{"formula": "YIn₂AlN₄", "sg": "Cmmm, #65", "xc": "DFT (PBEsol)", "average volume per atom [Å³ per atom]": 11.9}
{"formula": "BaPdInSn2", "sg": "I4mm", "xc": "r2SCAN+SOC", "average volume per atom [Å³ per atom]": 27.2}
{"formula": "ZnTe", "sg": "F-43m", "case": "+1.2% uniaxial strain along [110]", "xc": "CHGNet 0.3.0+D3(BJ) (machine-learned potential)", "average volume per atom [Å³ per atom]": 28.3, "experiment": "unstrained ZnTe (F-43m): volume = 28.08 Å³/atom (diffraction)"}
{"formula": "Ta₂NbMoP₄", "sg": "Pmm2, #25", "xc": "MACE-MPA-0 (machine-learned potential)", "average volume per atom [Å³ per atom]": 15.0}